Calculations on TiFeLaSrO<sub>6</sub> in F-43m with DFT-r2SCAN yield a total magnetic moment per atom of 0.5 μ_B/atom.
With SCAN, we obtain for CrI<sub>2</sub> in P2<sub>1</sub> (biaxial ε<sub>∥</sub> = +1.5%, (010) plane) a total magnetic moment per atom of 0.0 μ_B/atom.
Calculations on Ni<sub>2</sub>PtFe in P-6m2 (ε_[1-100] = -2.4%, uniaxial) with DFT-PBE yield a total magnetic moment per atom of 1.1 μ_B/atom.
With DFT-PBEsol, we obtain for FePtPdNi in Pmmm (+2% uniaxial strain along [001], other dimensions held) a total magnetic moment per atom of 1.2 μ_B/atom.
With revTPSS, we obtain for FeNi in C2/m a total magnetic moment per atom of 1.7 μ_B/atom. In experiments on Fe0.5Ni0.5 (alloy, Fm-3m), the saturation moment per atom is 1.56 μB (single crystal, 300 K, disordered, volume magnetization).
Calculations on Co<sub>3</sub>RuSi<sub>4</sub> in R3 (biaxial ε<sub>∥</sub> = -2%, (0001) plane) with DFT-PBEsol yield a total magnetic moment per atom of 0.1 μ_B/atom.
Calculations on AuFeV<sub>2</sub> in P4/mmm (12 GPa) with DFT-PBEsol (remark: doubtful) yield a total magnetic moment per atom of 0.1 μ_B/atom.
With DFT-HSE06, we obtain for NbFeS<sub>2</sub>Se<sub>2</sub> in P-6m2 a total magnetic moment per atom of 0.5 μ_B/atom.
Calculations on NiCoFe<sub>2</sub> in P4/mmm (biaxial ε<sub>∥</sub> = -1%, (001) plane) with DFT-PBE yield a total magnetic moment per atom of 2.0 μ_B/atom.
Calculations on K6CoO4 in P63mc with PBE+U yield a total magnetic moment per atom of 0.0 μ_B/atom.
With PBE+U, we obtain for Mn<sub>2</sub>K<sub>7</sub>RbO<sub>6</sub> in C2/m a total magnetic moment per atom of 0.0 μ_B/atom.
Calculations on MoNbTi2O8 in C2/m (at 2 GPa) with DFT-PBEsol yield a total magnetic moment per atom of 0.1 μ_B/atom.
With DFT-PBEsol, we obtain for LiFePO4 in Pnma (+1% biaxial strain in the (001) plane) a total magnetic moment per atom of 0.6 μ_B/atom. In experiments on unstrained LiFePO4 (orthorhombic olivine, Pnma), the saturation moment per atom is 0.6286 μB (single crystal, in a saturating field, 5 K, pulsed-field magnetization).
Calculations on CrV<sub>3</sub>Na<sub>3</sub>O<sub>8</sub> in C2/m with DFT-r2SCAN yield a total magnetic moment per atom of 0.1 μ_B/atom.
Calculations on NiMnS<sub>2</sub> in R3m with rev-vdW-DF2 (remark: not the ground state) yield a total magnetic moment per atom of 0.6 μ_B/atom.
Calculations on AlZnMn<sub>4</sub>O<sub>8</sub> in F-43m with DFT-r2SCAN yield a total magnetic moment per atom of 1.2 μ_B/atom.
Calculations on Zn<sub>3</sub>MnSeTe<sub>3</sub> in Amm2 with DFT-HSE06 yield a total magnetic moment per atom of 0.6 μ_B/atom.
Calculations on Ni<sub>9</sub>Pt<sub>2</sub>Fe in P4/mmm (biaxial ε<sub>∥</sub> = +2%, (110) plane) with LDA (VWN) yield a total magnetic moment per atom of 0.7 μ_B/atom.
Calculations on Ga<sub>2</sub>Co<sub>3</sub>Mn<sub>3</sub> in P-4m2 with DFT-PBEsol yield a total magnetic moment per atom of 1.4 μ_B/atom.
Calculations on BiNiSc in F-43m (at the lattice parameters of ScNiSb) with mBJ yield a total magnetic moment per atom of 0.0 μ_B/atom.
With DFT-PBEsol, we obtain for MnS in I-4m2 (+1% biaxial strain in the (001) plane) a total magnetic moment per atom of 0.0 μ_B/atom.
Calculations on Y2MnAlO6 in R-3 with DFT-PBE yield a total magnetic moment per atom of 0.4 μ_B/atom.
With DFT-PBEsol, we obtain for cubic ZrCoF<sub>6</sub> a total magnetic moment per atom of 0.4 μ_B/atom.
Calculations on Co<sub>3</sub>Fe in Pm-3m with SCAN yield a total magnetic moment per atom of 2.0 μ_B/atom.
With DFT-PBE, we obtain for Pt<sub>3</sub>Gd in Pm-3m a total magnetic moment per atom of 1.8 μ_B/atom.
Calculations on HfCrF<sub>7</sub> in P2<sub>1</sub> with PBE+U yield a total magnetic moment per atom of 0.3 μ_B/atom.
With DFT (LDA), we obtain for In<sub>2</sub>Mn<sub>3</sub>Re<sub>3</sub>C<sub>2</sub> in P4mm (biaxial ε<sub>∥</sub> = +1%, (110) plane) (remark: not the ground state) a total magnetic moment per atom of 0.5 μ_B/atom.
Calculations on AlFeLa<sub>2</sub>O<sub>6</sub> in R-3 with r2SCAN+rVV10 yield a total magnetic moment per atom of 0.2 μ_B/atom.
Calculations on ZnHgOsCr in P4mm (8 GPa) with DFT-PBEsol yield a total magnetic moment per atom of 0.8 μ_B/atom.
With DFT-PBEsol, we obtain for Ni<sub>2</sub>FeMn in I-4m2 (biaxial ε<sub>∥</sub> = +3.6%, (001) plane) (remark: not the ground state) a total magnetic moment per atom of 1.8 μ_B/atom.
With DFT-PBEsol, we obtain for CoFe in P4/nmm a total magnetic moment per atom of 2.0 μ_B/atom. Measurements on CoFe (Pm-3m) find a saturation moment per atom of 2.4 μB (nearly complete atomic order).
With DFT-PBEsol, we obtain for YSm in P4/mmm a total magnetic moment per atom of 3.3 μ_B/atom.